cotunnite-type PbBr2 (Pnma) by PBE0 → volume 33 Å³/atom; vs measured: volume = 30.32 Å³/atom (diffraction)
scheelite-type BaMoO4 (I41/a) by HSEsol → static permittivity 9; vs measured: static permittivity = 9.84 (microwave dielectric measurement)